## CdPb4Se5 [I4/mmm, #139]
MACE-MPA-0 (machine-learned potential) results
mean atomic volume: 29.0 A^3/atom

## C10H8Br2Fe [P21, #4], at p = 4 GPa
SCAN+rVV10 results
mean atomic volume: 9.5 A^3/atom
experiment: C10H8Br2Fe (P21) at ambient pressure: volume 11.53 Å³/atom (100 K, diffraction)

## LuScCu2O2Se2 [P4mm]
SevenNet-0+D3(BJ) (machine-learned potential) results
mean atomic volume: 14.7 A^3/atom

## CoNi3 [P-6m2, #187], +1.5% (0001) biaxial strain
MEAM (force field) results
mean atomic volume: 11.2 A^3/atom

## Al5N2As3 [R3m, #160]
DFT (PBEsol) results
mean atomic volume: 17.4 A^3/atom

## CsRbLa2O4 [P-6m2, #187]
optB88-vdW results
mean atomic volume: 20.5 A^3/atom

## Co6Mg3Al2Si [Immm], at 4.5 GPa
PET-OMat-S (machine-learned potential) results
mean atomic volume: 11.8 A^3/atom

## TiSn3SSe7 [Pm, #6]
rev-vdW-DF2 results
mean atomic volume: 24.8 A^3/atom

## ZrCu3S4 [P-43m, #215]
DFT (PBEsol) results
mean atomic volume: 20.3 A^3/atom

## MnB2 [P6/mmm]
r2SCAN meta-GGA results
mean atomic volume: 7.9 A^3/atom
experiment: volume 7.92 Å³/atom (diffraction)

## Ca4Hf3TiO11 [Pm, #6]
r2SCAN meta-GGA results
mean atomic volume: 13.3 A^3/atom

## Mo5Ni4 [I4/mmm, #139]
PET-OMat-S (machine-learned potential) results
mean atomic volume: 13.5 A^3/atom

## InGaTe2 [I222, #23]
r2SCAN+rVV10 results
mean atomic volume: 29.9 A^3/atom

## Cu4Cd2Ge2SeSTe6 [Cm, #8], -1.5% (001) biaxial strain
HSE06 hybrid DFT results
mean atomic volume: 26.3 A^3/atom

## Hf3Zr2WN6 [P3m1]
HSE06 hybrid DFT results
mean atomic volume: 11.4 A^3/atom

## TaB [Fm-3m, #225]
PET-OMAD-S (machine-learned potential) results
mean atomic volume: 11.9 A^3/atom
experiment: TaB (Cmcm): volume 11.21 Å³/atom (diffraction)